At the PBE level, CdSb-type ZnAs (001) (11.5 Å thin film) shows a calculated band-gap energy of 0.57 eV. Measurements on bulk ZnAs (Pbca) find a band gap of 0.9 eV (diffuse reflectance).

According to PBE+D4, Al2InPAs2 (Cm, monoclinic) has a calculated band-gap energy of 1.36 eV.

At the r2SCAN+rVV10 level, Rh2YGe2 (100) (I4/mmm, tetragonal) (6.1 Å thin film) shows a calculated band-gap energy of 0.00 eV.

At the AM05 level, NbTa (100) (Cmmm, orthorhombic) (9.8 Å thin film) shows a calculated band-gap energy of 0.00 eV.

At the HSEsol level, PtSe2O5 (C2/c, monoclinic) shows a calculated band-gap energy of 2.22 eV.

At the HSE06@PBE level, In2PAs (I-42d, tetragonal) shows a calculated band-gap energy of 0.81 eV.

At the PBE0@PBE level, a free-standing 2D crystal of gamma-GaSe (R3m, rhombohedral) (3 ML) shows a calculated band-gap energy of 2.56 eV. Experimentally, GaSe (R3m) has a band gap of 3.0 eV (film, doped, 2 layers, 77 K, Scanning tunnelling spectroscopy).

According to PBE, monoclinic CoGe (100) (C2/m, monoclinic) (11.4 Å thin film) has a calculated band-gap energy of 0.00 eV. Experiment gives bulk CoGe (P213) a band gap of 0 eV (metallic, no gap).